1. cubic Al2Hg (Fm-3m, no. 225): HSE12+SOC (remark: without LO-TO splitting) top zone-centre optical mode 237 cm⁻¹
2. orthorhombic Zn2BeSe3 (Imm2, no. 44): DFT-r2SCAN (remark: without LO-TO splitting) top zone-centre optical mode 484 cm⁻¹ [lab value: Zn2BeSe3 (alloy, F-43m): highest zone-centre phonon 466 cm⁻¹ (Raman backscattering)]
3. tetragonal CdSnAs2 (cadmium tin diarsenide) (P-4m2, no. 115), +1.2% biaxial strain in the (001) plane: DFT-r2SCAN (remark: without LO-TO splitting) top zone-centre optical mode 220 cm⁻¹
4. triclinic CuC2NH2Br (P-1, no. 2), +1.2% biaxial strain in the (010) plane: HSE06+D3(BJ) (remark: without LO-TO splitting) top zone-centre optical mode 3224 cm⁻¹
5. orthorhombic CrB (chromium monoboride) (Cmcm, no. 63), +1.5% shear strain between [001] and [010]: DFT-PBEsol (remark: without LO-TO splitting) top zone-centre optical mode 839 cm⁻¹
6. HgCd4STe4 (R3m), -0.8% biaxial strain in the (0001) plane: DFT-PBEsol (remark: without LO-TO splitting) top zone-centre optical mode 264 cm⁻¹
7. orthorhombic AlCu2Ag (Pmm2, no. 25): PET-OMat-S (machine-learned potential) (remark: without LO-TO splitting) top zone-centre optical mode 268 cm⁻¹
8. kotulskite (PdTe) (P63/mmc), +0.5% biaxial strain in the (0001) plane: DFT-PBEsol (remark: without LO-TO splitting) top zone-centre optical mode 190 cm⁻¹